Simulation summary

- SnSi₂Ge₃ (Imm2, orthorhombic): MACE-MPA-0 (machine-learned potential) Debye temperature from elastic constants 299.1 K
- Pt₄CoAl₃ (P3m1, trigonal), same cell size and shape as Rh₄CoAl₃: GGA-PBE net magnetization 0.1 Bohr magnetons per atom
- CoCu (P6₃/mmc, hexagonal): r²SCAN ΔH_f 0.1 eV atom⁻¹
- Mg₂CdZn₂O₅ (R3m, rhombohedral): mBJ effective mass of electrons 0.48 m_e
- Zn₂HfSnO₆ (R3, rhombohedral), biaxial ε_∥ = -2.4%, (112̄0) plane: GGA-PBEsol effective mass of electrons 0.30 m_e
- ZrRuSi (P-62m), +4.5% shear strain between [1-100] and [11-20]: GGA-PBE near-Fermi-level density of states (DOS, window half-width ≈ 0.2 eV) 0.448 states/eV per atom
- 1T-HfS₂ (P3̄m1, trigonal), biaxial ε_∥ = -1.5%, (0001) plane: r²SCAN calculated lowest direct band-gap energy E_dir 2.071 eV
- BaSeO₄ (F4̄3m, cubic), under an applied pressure of 5 GPa: HSE06@PBE calculated lowest direct band-gap energy E_dir 5.376 eV
- Ge₅Si₇ (Cm, monoclinic), biaxial ε_∥ = +0.5%, (001) plane: GFN1-xTB (tight binding) volume 23 Å³/atom
- NaLiLa2Se4 (P4/mmm): GGA-PBE effective mass of electrons 0.44 m_e
- VPt₂Se₄Te₂ (P3̄m1, trigonal): PBE+D3(BJ) unit-cell edge length a 3.810 Å, unit-cell edge length c 15.47 Å, crystal density 8.642 g/cc, average nearest-neighbor distance 2.581 Å, d_min(Se–first shell) 2.567 Å, longest center-to-vertex distance in the Se coordination polyhedron 2.574 Å
- Ti₆BSi₂ (P6̄2m, hexagonal): PET-OMAD-S (machine-learned potential) volume 14 Å³/atom [lab value: volume = 14.86 Å³/atom (diffraction)]